Computed values

PbSnAs2 (R3m), biaxially strained by +1.6% in the (0001) plane by SevenNet-l3i5+D3(BJ) (machine-learned potential) => energy relative to the unstrained cell 3.522 meV/atom, mean in-plane stress, positive in tension 1.032 GPa
ordered GaP0.25As0.75 (I-42m), biaxially strained by -1.5% in the (001) plane by HSE06@PBE => computed band gap 1.30 eV; vs measured: GaP0.25As0.75 (alloy, F-43m): band gap 1.72 eV (film, photoluminescence)
Sc2ZrAs2S2 (Pmmm), +3% biaxial strain in the (010) plane by DFT-PBEsol => density of states within about 0.2 eV of the Fermi level 0.406 states/eV per atom, energy relative to the unstrained cell 25.76 meV/atom, mean in-plane stress, positive in tension 6.274 GPa
BaH2 (Pnma) by optB88-vdW => computed smallest direct gap 3.552 eV
CaPbRu2O6 (P4/mmm) by DFT-PBE => net moment 0.37 μB/atom
Sc3In2Ga3 (P-6m2), +1% uniaxial strain along [0001] by DFT (LDA) => mean transverse strain -0.308 %
Ti4GaAl3 (Pmmm) by DFT-PBE => lattice constant a 2.825 Å, lattice constant b 5.639 Å, lattice constant c 8.087 Å, density 4.410 g/cm³, mean distance to the nearest neighbour 2.817 Å, shortest distance from Ga to its first shell of neighbours 2.820 Å
hexagonal Laves phase TiFe2 by DFT-r2SCAN (remark: doubtful) => density of states within about 0.4 eV of the Fermi level 0.717 states/eV per atom, spin polarisation near the Fermi level -11.13 %, largest spin moment on one atom 2.068 μB; vs measured: ordered moment 1.4 μB (for Fe, the largest, on the 6h site, at 4 K)